Computed values

At the r²SCAN level, ordered Ba₀.₅Sr₀.₅PaIr₂ in P2₁/m shows a volume of 24.7 Å³/atom.

According to PBEsol, LaCuSbAs in P4/nmm has a volume of 22.0 Å³/atom.

According to PBE, SrAg₂Ge₂ (strontium silver germanide) in I4/mmm has a volume of 22.1 Å³/atom. Experimentally, SrAg2Ge2 (I4/mmm) has a volume of 21.49 Å³/atom (diffraction).

According to r²SCAN, MoIrPd intermetallic in P2/m has a volume of 14.8 Å³/atom.

According to PBEsol, LiRuGe (lithium ruthenium germanide) in P4/nmm has a volume of 16.1 Å³/atom.

At the r²SCAN level, Na₂UAs₂ (sodium uranium arsenide) in P-3m1 shows a volume of 25.3 Å³/atom.

According to r2SCAN+rVV10, Na2Zr6N7 in P-3m1 has a volume of 13.5 Å³/atom.

At the PBE level, LuNbN₂ (lutetium niobium nitride) in P6₃/mmc shows a volume of 11.8 Å³/atom.